Simulation summary

Task: estimate the HSEsol result for PuSb2 (space group Cmce).
Answer: theoretical energy gap 0.0 eV

Task: estimate the DFT-HSE06 result for the (001) surface of Mg2La8In (space group C2/m) (15.2 Å film).
Answer: theoretical energy gap 0.0 eV

Q: What does MN12-SX give for SrTaNO2 (space group Pmc21)?
A: The theoretical energy gap is 2.3 eV.
As measured, SrTaNO2 (tetragonal perovskite, I4/mcm) has a band gap of 2.1 eV (powder, diffuse reflectance).

Q: What does DFT-r2SCAN give for ZnRu2V (space group Fm-3m)?
A: The theoretical energy gap is 0.0 eV.

Q: What does DFT-HSE06 give for a film, in (100) orientation, of Al2Y4O (roughly 11 angstroms thick, using the ordered phase's crystallographic axes, outermost yttrium atoms replaced by indium)?
A: The theoretical energy gap is 0.0 eV.

Task: estimate the vdW-DF-C09 result for GaCuAu4(010) (space group Cmmm) (21.7 Å thick).
Answer: theoretical energy gap 0.0 eV

Task: estimate the DFT-HSE06 result for WC-type ZrSe(11-20) (5.3 Å thick).
Answer: theoretical energy gap 0.0 eV

Q: What does HISS give for Ni2V4P3(010) (space group Amm2) (20.9 Å thick)?
A: The theoretical energy gap is 0.0 eV.

Task: estimate the HSE12s result for Al6PAs2Sb3 (space group Cm).
Answer: theoretical energy gap 1.5 eV

Q: What does DFT-HSE06 give for Ga4Au2Sc3(001) (space group C2/m) (14.6 Å thick)?
A: The theoretical energy gap is 0.0 eV.

Q: What does DFT-r2SCAN give for a film, in (001) orientation, of Sn2CuSr (approximately 9 Å thick, with Pb on the outermost Sn sites)?
A: The theoretical energy gap is 0.0 eV.

Task: estimate the DFT-HSE06 result for the (10-10) surface of Ti4Nb3Pt2 (space group P-3m1) (7.7 Å film).
Answer: theoretical energy gap 0.0 eV